Crystal  Symmetry  Case  Method  Calculated direct band gap [eV]  experiment
beta-BiI  #12  (100) plane strained biaxially by +3.6%  HSE06@PBE  0.732  BiI (C2/m): band gap 0.12 eV (at 316 K, by angle-resolved photoemission, on a single crystal)
In2O8TaV  #38  +2.4% [010] uniaxial strain  GGA-PBEsol  3.224  -
O5Ta2  #25  -0.5% [001] uniaxial strain  GGA-PBEsol  2.600  unstrained O5Ta2 (Amm2): band gap 4.0 eV (powder, diffuse reflectance)
wurtzite SeZn  #186  (0001) plane strained biaxially by +2%  HSE06@PBE  2.293  unstrained SeZn (wurtzite, P63mc): band gap 2.8 eV (300 K, direct)
BeSeTeZn  #156  (0001) plane strained biaxially by -3%  HSE06@PBE  1.945  -
GeO8Si3  #71  -1.5% [010] uniaxial strain  r²SCAN+D3(BJ)  4.739  -
GaInO6Y2  #187  (0001) plane strained biaxially by +3%  AM05  2.708  -
GeSi7  #121  -  HSE06@PBE  1.222  -
CuAu-ordered AlAs2Ga  #115  (001)-plane biaxial strain: +2%, cell clamped out of plane  HSE06@PBE  1.202  -
MoSe4Te4W3  #156  -  RPBE  0.625  -
WMoO6  Pmn21  +1% biaxial strain in the (010) plane  HSE06@PBE  4.091  -
Na2NbO6Ta  #148  -  GW (G0W0@PBEsol)  3.532  -
Te2W  -  nanosheet  HSE  1.672  -
WMoSe4  Pmma  +1% biaxial strain in the (100) plane  HSE06@PBE  1.571  unstrained WMoSe4 (alloy, P63/mmc): smallest direct gap 1.56 eV (optical absorption at room temperature)
Pb2HfSnO6  P4/mmm  at 16 GPa  GGA-PBE  2.542  -
wurtzite AlP  -  P = 1.5 GPa  DFT-LDA  2.339  AlP (cubic, F-43m) at ambient pressure: smallest direct gap 3.6 eV (4.2 K, at Γ point)
K3TaO8  I-42m  +1.6% biaxial strain in the (001) plane  SCAN  3.949  -
wurtzite ZnTe  P63mc  -  GLLB-SC  1.778  ZnTe (P63mc): band gap 2.3 eV (nanostructure, micro-photoluminescence of single nanowires at room temperature)
AlBN2  #156  -1% [11-20] uniaxial strain  HSEsol  6.414  -
Cl2H4MgO2  #12  -  HSEsol  6.801  -
CNa2O3  #12  uniaxial [001] strain of +3%, laterally clamped  HSE06@PBE  5.790  -
cubic AlLaO3  Pm-3m  +3% uniaxial strain along [110], other dimensions held  GW (G0W0@PBE)  4.654  unstrained AlLaO3 (perovskite, R-3c): band gap 5.6 eV
O5TiW  #31  sheared by +1.5% between the [010] and [100] axes  GGA-PBE  1.626  -
Ba2O6TiZr  #123  +2% [110] uniaxial strain  GGA-PBE  2.349  -